Crystal	Symmetry	System	Functional	T_N from exchange constants fitted to spin-configuration energies [K]	lab value
Ca2CoTeO6	P21/c	transition: Néel	r2SCAN+U fit to orders, Monte Carlo	10	Néel temperature 10 K (on a powder)